Sr3CdTa2O9 in P-3m1 was studied in r2SCAN meta-GGA, where its volume equals 13.9 Å^3/atom.

ZrGe2O6 in R3, rhombohedral (treated as non-magnetic) was studied in r2SCAN+rVV10, where its volume equals 11.2 Å^3/atom.

Sr2MnSi2O7 in P-421m was studied in r2SCAN meta-GGA, where its volume equals 14.2 Å^3/atom. In experiments on it, the volume is 14.21 Å³/atom (293 K, diffraction).

Within r2SCAN meta-GGA, Ta2V3Os in R-3m, rhombohedral is found to have a volume of 15.1 Å^3/atom.

Cu3PSe3S in Pmn21, orthorhombic was studied in r2SCAN meta-GGA, where its volume equals 19.6 Å^3/atom.

Within r2SCAN meta-GGA, ScH3 in Pm-3n, cubic is found to have a volume of 6.9 Å^3/atom.

Within r2SCAN meta-GGA, TiBeC in P63/mmc, hexagonal is found to have a volume of 8.6 Å^3/atom.

Within GGA-PBE, WNiSiP in P63mc, hexagonal is found to have a volume of 13.8 Å^3/atom.

Y2Re2I in R-3m was studied in r2SCAN+rVV10, where its volume equals 26.1 Å^3/atom.

Within r2SCAN meta-GGA, NaIrO3 in Cmcm is found to have a volume of 11.2 Å^3/atom.

Within r2SCAN meta-GGA, K2PdBrF3 in Amm2, orthorhombic is found to have a volume of 20.1 Å^3/atom.

Sn2Te in P-3m1 (no spin) was studied in r2SCAN meta-GGA, where its volume equals 30.0 Å^3/atom.